Simulation summary

Crystal & Symmetry & System & Functional & Remark & Highest optical phonon frequency at Γ [cm^-1] & experiment \\
\hline
CdZn4S3Te2 & R3m & +1.5% biaxial strain in the (11-20) plane & PBEsol & without LO-TO splitting & 320 & - \\
BeZn5S4Se2 & P3m1 & - & PBEsol & without LO-TO splitting & 587 & - \\
trigonal InGa3Te3Se & P3m1 & biaxial ε_∥ = +1.5%, (0001) plane & PET-OMat-S+D3(BJ) (machine-learned potential) & without LO-TO splitting & 274 & - \\
monoclinic Sc5Nb2O12 & C2/m & using the La5Nb2O12 cell parameters & MACE-MPA-0 (machine-learned potential) & without LO-TO splitting & 664 & - \\
rhombohedral NaPt2Se3 & R-3m & - & PET-OMAD-S (machine-learned potential) & without LO-TO splitting & 229 & - \\
hexagonal FeGa2Si & P6_3/mmc & using the FeAl2Si cell parameters & PET-OMat-S (machine-learned potential) & without LO-TO splitting & 371 & - \\
orthorhombic In3SbTe2 & Immm & under 1 GPa pressure & PET-OMat-S (machine-learned potential) & without LO-TO splitting & 114 & - \\
rhombohedral KICl2 & R-3m & - & LDA & without LO-TO splitting & 269 & - \\
orthorhombic NbW2C2N & Amm2 & - & PBEsol & without LO-TO splitting & 662 & - \\
monoclinic ordered SnS1.5Te0.5 & Pm & - & rVV10 & without LO-TO splitting & 279 & - \\
monoclinic RbGeH2 & C2 & - & MACE-MPA-0 (machine-learned potential) & without LO-TO splitting & 1683 & - \\
tetragonal NbPd3Zn2 & P4/mmm & - & MACE-MPA-0 (machine-learned potential) & without LO-TO splitting & 189 & - \\
cubic KTaO3 & - & shear strain of +3.6% between the [001] and [110] directions & r2SCAN & without LO-TO splitting & 547 & unstrained KTaO3 (Pm-3m): highest zone-centre phonon 543 cm⁻¹ (powder, 300 K, infrared reflectivity) \\
tetragonal HfIn2 & P4/mmm & - & PET-MAD-S 1.6 (machine-learned potential) & without LO-TO splitting & 166 & - \\
rhombohedral ordered Sn0.375Si0.125Ge0.5 & R3m & - & PET-OMAD-S (machine-learned potential) & without LO-TO splitting & 361 & - \\
tetragonal MgPt2Ga & P4/mmm & - & PET-MAD-S 1.6 (machine-learned potential) & without LO-TO splitting & 301 & - \\
monoclinic BaNb2O6 & C2/m & - & MACE-MPA-0 (machine-learned potential) & without LO-TO splitting & 796 & - \\
cubic NbFe4Au & F-43m & using the ZrFe4Au cell parameters & MACE-MPA-0 (machine-learned potential) & without LO-TO splitting & 200 & - \\
hexagonal Ti2S & P6_3/mmc & - & HSE06 & without LO-TO splitting & 372 & - \\
rhombohedral Sc2Fe3Ir & R-3m & - & SevenNet-l3i5 (machine-learned potential) & without LO-TO splitting & 330 & - \\
rhombohedral ordered Ba0.5Sr0.5Te & R-3m & - & r2SCAN+D3(BJ)-ATM & without LO-TO splitting & 136 & - \\
V2H & C222 & - & SOGGA & without LO-TO splitting & 1594 & - \\
rhombohedral ZrTe2 & R-3m & -2.4% [11-20] uniaxial strain & rVV10 & without LO-TO splitting & 203 & - \\
rhombohedral Na7TaO6 & R3 & - & r2SCAN+D3(BJ)-ATM & without LO-TO splitting & 687 & - \\
trigonal ordered MgSe0.125Te0.875 & P3m1 & - & r2SCAN & without LO-TO splitting & 310 & - \\
hexagonal Ti2Te & P6_3/mmc & - & r2SCAN & without LO-TO splitting & 321 & - \\
cristobalite-type BAsO4 & I-4 & biaxial ε_∥ = -1.2%, (110) plane & PET-MAD-S 1.6 (machine-learned potential) & without LO-TO splitting & 967 & - \\
tetragonal BaMgBiF & P4/nmm & (001) biaxial strain, ε_∥ = +2%, ε_⊥ = 0 & r2SCAN & without LO-TO splitting & 260 & - \\
orthorhombic MnPtNi4 & Cmmm & -1.5% [100] uniaxial strain & SevenNet-l3i5 (machine-learned potential) & without LO-TO splitting & 245 & - \\
BaMg5P4 & P-3m1 & - & SevenNet-0+D3(BJ) (machine-learned potential) & without LO-TO splitting & 299 & - \\
hexagonal Y2AgAuTe & P-6m2 & under 3 GPa pressure & MACE-MPA-0 (machine-learned potential) & without LO-TO splitting & 193 & - \\
Sn3GeS2Se6 & P3m1 & - & optB88-vdW & without LO-TO splitting & 301 & - \\